Nb1 Pt1 Se8 Sn2 (space group P2/m), lattice parameters set to NbSn2PtS8 values by rev-vdW-DF2 → electronic DOS in a window of about ±0.4 eV centered on the Fermi energy 0.393 states/eV per atom
Ba2 Ni1 Pt1 S6 (space group Fm-3m), P = 3 GPa by TM → electronic DOS in a window of about ±0.2 eV centered on the Fermi energy 1.018 states/eV per atom
B2 TiIr by PBEsol → ΔHf -0.8 eV atom⁻¹
V4GaSi (space group P4/mmm) by r2SCAN → electronic DOS in a window of about ±0.2 eV centered on the Fermi energy 0.710 states/eV per atom
Ag1 Ba2 Li1 P2 (space group P-6m2) by PBEsol → bulk modulus B 51 GPa
C18H12Br4 (space group P-1), P = 6 GPa by r²SCAN+D4 → mean atomic volume 10 Å^3/atom
cubic calcium difluoride, (110) plane strained biaxially by -3% by PBEsol → mean atomic volume 13 Å^3/atom; vs measured: unstrained CaF2 (Fm-3m): volume = 13.58 Å³/atom (diffraction)
ordered Ti3Te0.5S0.5 (space group Pm) by HSE06 (remark: doubtful: it includes the strain energy of another functional's geometry) → ΔHf -0.6 eV atom⁻¹
Mo1 S4 V1 (space group C2/m) by rVV10 → ΔHf -1.0 eV atom⁻¹
Ag1 Br6 K2 Mn1 (space group C2/m), alternating spin-up and spin-down (010) planes by r2SCAN → ρ 3.979 g cm⁻³, mean nearest-neighbor separation 2.678 Å
Al1 Eu2 Zn7 (space group P-4m2), -1% strain applied along the [110] axis by HSE06 → magnetization M 1.5 μB per atom
ordered Cs0.5Na0.5Br (space group P4/nmm), +1.5% biaxial (001) strain at constant perpendicular cell length by r2SCAN (remark: doubtful) → direction-averaged hole mass mh (harmonic mean) 1.486 m_0